DFT results

PET-OMat-S (machine-learned potential) run on Eu5Pd2 (C2/c) finished: shear modulus (Hill average) = 13.53 GPa, Young's modulus (Hill average) = 34.87 GPa, Poisson's ratio (Hill average) = 0.289, longitudinal speed of sound in a polycrystal = 2.532 km/s, transverse speed of sound in a polycrystal = 1.380 km/s, elastic Debye temperature = 143.6 K
PBEsol run on intermetallic YRh2Pt (C2/m, No. 12), substitutional silver impurity at the platinum site (Ag_{Pt}) (site 1 of 2), substitution level 1/9 finished: substitution energy = 1.54 eV
HISS run on CoPt2O6 (P-31m), (10-11) surface, 12.0 Å film (remark: doubtful) finished: electron affinity = 5.04 eV
r2SCAN run on barium cuprate (BaCuO2) (P3121, No. 152), (10-10) face, 16.3 Å thin film finished: surface energy = 0.73 J/m2
HSE06 run on TlHF2 (I4/mcm, No. 140) finished: volume = 16.2 Å³/atom
HSE06 run on ordered K0.4Li0.6I (C2/m, No. 12), substitutional magnesium impurity at the lithium site (Mg_{Li}) (4-fold site), substitution level 1/9 finished: computed widest gap near the Fermi level = 3.241 eV, computed gap between filled and empty levels = 1.048 eV, net spin moment of the cell = 1 μB, largest spin moment on one atom = 0.373 μB
r2SCAN+rVV10 run on Pb7S2Se3Te2 (P-1), O substituting for Se (site 1 of 2), 1 in 6 finished: substitution energy = -0.24 eV
HSE06 run on HfSiO4 (I41/amd), neutral Hf vacancy, 36-atom cell (remark: doubtful: a hybrid seldom loses a moment, so this one has probably kept a false state from its start) finished: computed widest gap near the Fermi level = 4.130 eV, computed gap between filled and empty levels = 1.113 eV, net spin moment of the cell = 0.000 μB, largest spin moment on one atom = 0.432 μB; vs experimental value: undoped HfSiO4 (amorphous): band gap = 6.0 eV
r2SCAN run on TeO3 (R-3c) finished: computed band gap = 1.96 eV; vs experimental value: band gap = 3.1 eV (reanalysis of a published diffuse reflectance spectrum)
r2SCAN run on niobium gallium carbide MAX phase (P63/mmc, No. 194), substitutional magnesium impurity at the niobium site (Mg_{Nb}), substitution level 1/16 finished: density of states within about 0.4 eV of the Fermi level = 0.364 states/eV per atom
OFR2 run on PbSnRu2O6 (lead tin ruthenium oxide) (R3, No. 146), neutral ruthenium vacancy (V_{Ru}) (site 2 of 2), supercell of 30 atoms finished: density of states within about 0.4 eV of the Fermi level = 0.523 states/eV per atom, spin polarisation near the Fermi level = -24.42 %, net spin moment of the cell = 4.903 μB, largest spin moment on one atom = 0.917 μB
PBEsol run on Zr5Al3 (I4/mcm), (101) surface, 12.0 Å film finished: work function = 3.81 eV; vs experimental value: Zr5Al3 (phase not stated): work function = 3 eV (1550 K, approximate)
PET-MAD-S 1.6 (machine-learned potential) run on Sr2Mg6Sn3 (P-62m) finished: volume = 28.2 Å³/atom
vdW-DF3-opt1 run on LiTlSe2 (lithium thallium selenide) (I-42d, No. 122), (1 1 0) face, 8.4 Å thin film (remark: doubtful: it includes the strain energy of another functional's geometry) finished: surface energy = 0.44 J/m2
r2SCAN run on ordered InTe0.5S0.5 (1 1 0) surface (Pmn21, No. 31), 9.4 Å thin film finished: electron affinity = 3.98 eV
PBEsol run on NbVMnSe4 (niobium vanadium manganese selenide) (P1, No. 1), substitutional tellurium impurity at the selenium site (Te_{Se}) (next to 1 Mn, 1 Nb and 2 V), substitution level 1/16 finished: substitution energy = 0.98 eV
r2SCAN run on TiGeO4 (P21212), Si substituting for Ge, 1 in 8 finished: lattice constant a = 4.419 Å, lattice constant b = 4.804 Å, lattice constant c = 5.412 Å, mean distance from the doped site to its 6 nearest neighbours = 1.818 Å, change in volume per atom = -1.019 %
MACE-MPA-0 (machine-learned potential) run on In3Cu2Co2Sb3 (indium copper cobalt antimonide) (P3m1, No. 156) finished: formation energy = 0.01 eV/atom
PET-OMAD-S (machine-learned potential) run on Li3Ag6Au2 (C2/m) finished: formation energy = -0.21 eV/atom
PBEsol run on InGa3Al8As12 (indium gallium aluminum arsenide) (Cm, No. 8) finished: hole mass (harmonic mean over directions) = 0.180 m_e, energy of mixing from InAl2As3 and GaAl2As3 in the Imm2 structure = 1.597 meV/atom
BEEF-vdW run on intermetallic BaTiBi3 (P63/mmc, No. 194) finished: density of states within about 0.2 eV of the Fermi level = 0.596 states/eV per atom
HSE06 run on Sc2VRh5B2 (scandium vanadium rhodium boride) (P4/mbm, No. 127), neutral scandium-on-rhodium antisite (Sc_{Rh}) (14-fold site), supercell of 40 atoms finished: density of states within about 0.4 eV of the Fermi level = 0.193 states/eV per atom, spin polarisation near the Fermi level = 17.21 %, net spin moment of the cell = 7.112 μB, largest spin moment on one atom = 1.705 μB
PBEsol run on GdLa2O3 (gadolinium lanthanum oxide) (P-3m1, No. 164), (10-10) face, 12.2 Å thin film finished: mean distance to the nearest neighbour = 2.380 Å, distance between the film's outermost nuclei = 11.02 Å, shortest distance between two atoms = 2.179 Å
HISS run on Co2NiB (cobalt nickel boride) (I-4, No. 82), (1 1 0) face, 11.8 Å thin film finished: computed band gap = 0.00 eV